Calculated properties

Calculations on Ga6As5N in P31m with GGA-PBEsol yield a bulk modulus K of 80 GPa.
With HSE06 hybrid DFT, we obtain for neutral antisite W on the Ta sublattice in TaW2Mo3 in P4/mmm (24-atom supercell, elemental reference states) (remark: doubtful: it includes the strain energy of another functional's geometry) a formation energy of 0.58 eV.
Calculations on Mg5MnS6 in C2/m with HSE06 hybrid DFT yield a theoretical width of the largest electronic gap close to EF of 3.045 eV, a theoretical energy gap between occupied and unoccupied states of 3.045 eV and a largest single-site spin moment (m_max) of 4.576 Bohr magnetons.
Experiment gives TiCu2Al (Fm-3m) a = 6.024 Å (diffraction). With GGA-PBEsol, we obtain for TiCu2Al in Fm-3m a unit-cell edge length a of 5.957 angstrom.
With HSE06+D3, we obtain for Al4SeS3Cl4 in P3m1 a volumetric mass density of 2.385 g/cm3, a mean NN distance of 2.161 angstrom, a unit-cell edge length a of 7.324 angstrom, a c lattice constant of 6.367 angstrom, a mean nearest-neighbour (NN) distance of sulfur for a coordination number of 3 of 2.304 angstrom and a mean nearest-neighbour (NN) distance of selenium for a coordination number of 3 of 2.416 angstrom.
With GGA-PBEsol, we obtain for the (010) facet of Ti3C2O in C2/m (4.5 Å thick film) a WF of 3.46 eV.
Calculations on In2Ga6As2Bi3Sb3 in C2 with PET-OMAD-S (machine-learned potential) yield a formation energy of -0.05 eV/atom.
Calculations on CsSnTe2S in P-1 with HSE06 hybrid DFT yield a theoretical width of the largest electronic gap close to EF of 1.460 eV and a theoretical energy gap between occupied and unoccupied states of 1.460 eV.
Calculations on the (11-20) surface of KLaS2 in R-3m (6.4 Å film) with HSE06 hybrid DFT yield a mean NN distance of 2.881 angstrom, a distance between the top and bottom atomic planes of the slab of 4.324 angstrom and a closest atom–atom distance of 2.729 angstrom.
With SG4, we obtain for ZrNbVGe6 in P2 a mean density of states in a window of roughly ±0.4 eV centred on EF of 0.350 states/eV per atom and an enthalpy of mixing ΔH_mix from the C222 end members Zr2VGe6 and Nb2VGe6 of -4.147 meV atom⁻¹.
With DFT-LDA, we obtain for neutral antisite Ti on the As sublattice in Ti4As3 in I-43d (28-atom simulation cell) a mean density of states in a window of roughly ±0.4 eV centred on EF of 0.843 states/eV per atom.
Calculations on neutral antisite Ge on the Hf sublattice in HfGeO4 in C2/c (24-atom supercell, elemental reference states) with optB86b-vdW (remark: doubtful: it includes the strain energy of another functional's geometry) yield a formation energy of 8.06 eV.